DFT results

formula, space group, system, theory, remark, result, experiment
KSbO₃(101̄1) slab, R3̄, 18.2 Å film, r²SCAN, -, surface formation energy 0.73 J/m^2, -
ZrS₂, P2₁/c, -, PET-MAD-S 1.6+D3(BJ) (machine-learned potential), -, mean atomic volume 20.5 Å³ per atom, -
Ga₂AlAs₃, Cm, "Bi_As defect (next to 1 Al and 3 Ga), under -1% of biaxial strain in the (001) plane, 1 in 15", GGA-PBE, doubtful: it includes the strain energy of another functional's geometry, substitution energy 1.46 eV, -
ScAgS₂(112̄0) slab, R3m, 3.7 Å film, HSE, -, computed lowest direct band-gap energy E_dir 3.156 eV, -
tetragonal AgGaS₂(110) slab, -, 10.0 Å film, HSE06@PBE, -, computed band gap E_g 2.80 eV, "bulk AgGaS2 (I-42d): band gap = 2.7 eV (77 K, photoluminescence excitation)"
ZnP₂O₆(001) slab, C2/c, 9.5 Å film, PBE0@PBE, -, EA 3.87 eV, -
CoCrSi₂(100) slab, P2₁, 4.6 Å film, GGA-PBE, -, average DOS within approximately ±0.2 eV of the Fermi level 0.915 states/eV per atom; degree of spin polarisation around E_F -13.16 %; largest atomic spin magnetic moment 1.916 μB, -
BiSbSe₂Te, R3m, -, r2SCAN+D4, -, average electron effective mass 0.14 mₑ, -
ScAg2, I4/mmm, "(110) surface, 5.0 Å film", r²SCAN, -, average DOS within approximately ±0.2 eV of the Fermi level 0.878 states/eV per atom, -
L11 NiCu(112̄0) slab, R3̄m, 8.6 Å film, RPBE, -, computed band gap E_g 0.00 eV, -
MgAl2S4, Fd-3m, -, GGA-PBE, -, formation enthalpy -1.20 eV per atom, -
Cs2NbSbW2O12, C2/m, -, GGA-PBEsol, -, mean atomic volume 15.4 Å³ per atom, -
NiPd(112̄0) slab, R3̄m, 6.7 Å film, MEAM (force field), -, surface formation energy 1.65 J/m^2, -
InGa2N3, Cm, -, MACE-MPA-0+D3(BJ) (machine-learned potential), -, formation enthalpy -0.38 eV per atom, -
monoclinic HfO2, P21/c, "Zr substituting for Hf, 1 in 8", r²SCAN, -, lattice parameter a 5.101 angstrom; lattice parameter b 5.167 angstrom; length of lattice vector c 5.277 angstrom; average distance from the dopant site to its 7 nearest neighbors 2.156 angstrom; relative change in volume per atom 0.479 %, -
InGaAsSb, R3m, under +1.5% of biaxial strain in the (0001) plane (on the ordered crystal's own axes), GGA-PBEsol, -, average DOS within approximately ±0.4 eV of the Fermi level 0.107 states/eV per atom, -
ordered AlP₀.₅As₀.₅(112̄0) slab, R3m, 17.7 Å film, MACE-MPA-0 (machine-learned potential), -, surface formation energy 0.71 J/m^2, -
Al₃V₃N₈, P6̄, -, GGA-PBEsol, -, lattice parameter a 8.023 angstrom; length of lattice vector c 3.116 angstrom, -
Ge(110) slab, I4/mmm, "12.2 Å film, hydrogen-capped", LDA, -, film thickness t between the outermost non-hydrogen atom centers 11.06 angstrom; minimum pair distance r_min (H atoms omitted) 2.413 angstrom, -
GeSb2Se2Te2, R3m, -, LDA, -, mean atomic volume 26.9 Å³ per atom, -
zinc-blende AlAs, F-43m, -, GFN1-xTB (tight binding), -, mean atomic volume 21.7 Å³ per atom, volume = 22.67 Å³/atom (diffraction)
Ba₇Ga₄As₉, Pmmn, "Ge_As defect (site 5 of 5), 1 in 18", GGA-PBEsol, doubtful, substitution energy 1.46 eV, -
ordered In₀.₅Ga₀.₅Se, Cm, "nanosheet, 2 layers", r²SCAN, -, computed band gap E_g 1.51 eV, -
Rb₂Au₂ICl₅, P1, -, GGA-PBEsol, -, formation enthalpy -1.03 eV per atom, -
Sr2PbO4-type Cd₂SnO₄, -, -, HSE06@PBE, -, computed band gap E_g 1.99 eV, -
NiTiCl₆, R3, -, MACE-MPA-0+D3(BJ) (machine-learned potential), -, formation enthalpy -1.37 eV per atom, -
InAl3O6, R3, -, GGA-PBE, -, lattice parameter a 5.006 angstrom; length of lattice vector c 13.46 angstrom; mass per unit volume 4.974 g/cm^3; average nearest-neighbor distance 1.912 angstrom; average distance from Al to its 6 nearest neighbors 1.954 angstrom, -
costibite CoSbS(100) slab, -, 3.6 Å film, GGA-PBE, -, EA 4.58 eV, -
ordered Ta₀.₅Nb₀.₅P, Cm, -, PBE+SOC, -, average DOS within approximately ±0.4 eV of the Fermi level 0.213 states/eV per atom, -
GaBAs2, R3m, "(11-20) surface, 14.9 Å film", HSE06@PBE, -, ionisation energy 4.88 eV, -
In7PAs6, R3, "Zn substituting for In (site 1 of 3), 1 in 14", GGA-PBEsol, -, substitution energy 0.59 eV, -
Ta(110) slab, Im3̄m, 7.0 Å film, GGA-PBE, -, average DOS within approximately ±0.2 eV of the Fermi level 1.365 states/eV per atom, -